[DFT (PBE)] cobalt palladium telluride Co₃PdTe₄ in P2/m, -1.2% biaxial strain in the (100) plane (remark: doubtful): mean atomic volume = 18.5 Å³ per atom
[PET-OMat-S (machine-learned potential)] chalcopyrite LiGaSe₂: mean atomic volume = 24.1 Å³ per atom [experimental value: LiGaSe2 (Pna21): volume = 22.98 Å³/atom (diffraction)]
[GFN1-xTB (tight binding)] niobium tungsten molybdenum selenide NbW₂MoSe₈ in P3m1: mean atomic volume = 18.8 Å³ per atom
[DFT (r2SCAN)] TiTaWVC2 in Pm, +2.25% uniaxial strain along [100]: mean atomic volume = 12.6 Å³ per atom